DFT results

[r2SCAN] Nb2O5 (niobium(V) oxide) [P2/m]: calculated bandgap = 2.10 eV; vs expt.: band gap = 3.1 eV (monoclinic, powder, diffuse reflectance spectroscopy)
[MACE-MPA-0 (machine-learned potential)] Ge2BiSb3Te8 [Pm]: volume per atom = 30.9 A^3/atom
[PBE+D3(BJ)] VNBr [P-3m1]: formation energy from the elements = -0.30 eV/atom
[rev-vdW-DF2] SnWSe4 [P2/m]: volume per atom = 24.0 A^3/atom
[rev-vdW-DF2] Sn4Pb4C5Ge3 [P3m1]: mean density of states in a window of roughly ±0.4 eV centred on EF = 0.311 states/eV per atom
[MACE-MPA-0 (machine-learned potential)] TiInN2 [C2/m]: formation energy from the elements = -0.55 eV/atom
[HSE06] ZrNBr (zirconium nitride bromide), 2D form, -1% biaxial strain in its plane: E_vac − E_VBM = 6.85 eV
[MACE-MPA-0 (machine-learned potential)] In3P2Sb [I-4m2]: volume per atom = 29.6 A^3/atom